First-principles data

Sc3O (space group P6322) / r²SCAN (remark: with most of the surface rearranged) / elongation of the Wulff polyhedron: 1.16 / flatness of the equilibrium crystal habit: 1 / mean surface energy of the equilibrium morphology: 1.21 J/m² / ΔE_f (5 nm particle): -1.402 eV atom⁻¹ / sphericity of the equilibrium crystal shape: 0.94 / {0001} Wulff area fraction: 10.1 %
(1 0 2) Al4GeSb2Se surface (space group I-42m, no. 121) / r²SCAN+rVV10 / IP: 5.17 eV
Sc15IrW16N48 (space group P1, no. 1) / r²SCAN / shear modulus G: 76 GPa / Young's modulus E: 203 GPa
(1 0 0) beta-bismuth oxide surface / r²SCAN / specific surface energy: 0.40 J/m²
Li2Ti3O7 (space group P21/m), neutral Ti vacancy, Ti-rich / r²SCAN / formation energy E_f: 12.89 eV
BaCuAs2 (space group Cmcm, no. 63) / r²SCAN+rVV10 / volume: 22.5 A^3/atom
CuCdGaS3 (space group Cm, no. 8) / DD-r²SCANH with spin-orbit coupling / computed energy gap: 1.52 eV
(1 0 2) MgAl2SiN4 surface (space group I-42m, no. 121) / DD-RSH-CAM, as a correction to r²SCAN+rVV10 / ionisation energy (DD-RSH-CAM): 7.20 eV / DD-RSH-CAM electron affinity: 1.70 eV
Cd3BeTe4 (space group I-42m, no. 121), neutral v_{Cd} / r²SCAN+rVV10 / total magnetic moment change ΔM upon vacancy formation: 0.00 μ_B
zinc-blende GaAs (space group F-43m), (110) surface / r²SCAN / adsorption energy of intact CH4 (r²SCAN): -0.08 eV
Nb8Ga (space group Fmmm, no. 69) / r²SCAN / magnetic moment per atom: 0.00 Bohr magnetons per atom
moncheite (platinum ditelluride) / rev-vdW-DF2 / crystallographic density D_x: 9.93 g/cm³ / E_compound − E_competing phases: -72 meV atom⁻¹ / DOS at E_F: 0.46 per eV per atom; vs measured: density = 10.16 g/cm³ (moncheite)
(11-23) Nb7Rh6 surface (space group R-3m, no. 166) / r²SCAN / specific surface energy: 2.50 J/m²
Zr3SiO8 (space group I-42m, no. 121) / r²SCAN / crystallographic density D_x: 5.53 g/cm³ / E_compound − E_competing phases: 47 meV atom⁻¹ / crystal binding energy relative to isolated atoms: 7.24 eV atom⁻¹
(0 1 3) TaNiSi surface (space group Pnma, no. 62), spin-restricted / r²SCAN / vacuum work function: 4.49 eV
ErBi17Sc6O36 (space group P1, no. 1), spin-restricted / r²SCANh / enthalpy of formation: -1.95 eV atom⁻¹
CdAlSbTe (space group Pmn21), (010) surface / DD-RSH-CAM, as a correction to r²SCAN+rVV10 / ionisation energy (DD-RSH-CAM): 5.22 eV / DD-RSH-CAM electron affinity: 2.93 eV
AlTi7F24 (space group P-1, no. 2) / r²SCAN+U / shear modulus G: 26 GPa / Young's modulus E: 55 GPa
BeZnGe2As4 (space group I-4, no. 82) / HSE / computed E_g (direct): 1.57 eV / computed band gap with SOC: 1.18 eV / crystallographic density D_x: 5.09 g/cm³ / E_compound − E_competing phases: 11 meV atom⁻¹
HgCdTe2 (space group P-4m2) / HSEsol / magnetic moment per atom: 0.00 Bohr magnetons per atom
BaPt2P3 (space group P2_1/c, no. 14) / r²SCAN / crystallographic density D_x: 7.58 g/cm³ / E_compound − E_competing phases: -20 meV atom⁻¹ / crystal binding energy relative to isolated atoms: 4.97 eV atom⁻¹
(0 0 1) Sc4SeS2 surface (space group Cmcm, no. 63) / r²SCAN+rVV10 / specific surface energy: 1.05 J/m²
ilmenite-type CuVO3 (space group R-3) / r²SCAN+U / bulk elastic modulus: 147 GPa
Heusler CuAuZn2 (space group Fm-3m), compare: structure / RPBE / RPBE equilibrium volume: 15.22 A^3/atom / RPBE enthalpy of formation ΔH_f at 0 K: -0.146 eV atom⁻¹; vs measured: volume = 14.26 Å³/atom (diffraction)
KInSe2 (space group I-42d), (103) surface / r²SCAN+rVV10 / specific surface energy: 0.49 J/m²
SrAg2O2 (space group I4_1/amd, no. 141), spin-restricted / r²SCAN / volume: 16.7 A^3/atom
Nd3Se2I5 (space group Pnma, no. 62) / r²SCAN+rVV10 / enthalpy of formation: -1.82 eV atom⁻¹
Sc5Pb3 (space group P6_3/mcm, no. 193) / r²SCAN+rVV10 / shear modulus G: 51 GPa / Young's modulus E: 124 GPa
Ag4HgGe2S7 (space group Cc, no. 9) / HSE / computed energy gap: 1.66 eV
(1 0 0) PaZrCo surface (space group Fddd, no. 70), spin-restricted / r²SCAN / specific surface energy: 1.80 J/m²
LaAl3O6 (space group C2/c, no. 15) / the study of doping limits (r²SCAN, against HSE06's band edges) / n-type doping limit below the CBM: 0.27 eV
Pt4BeZn3 (space group P4/mmm, no. 123) / r²SCAN / volume: 13.4 A^3/atom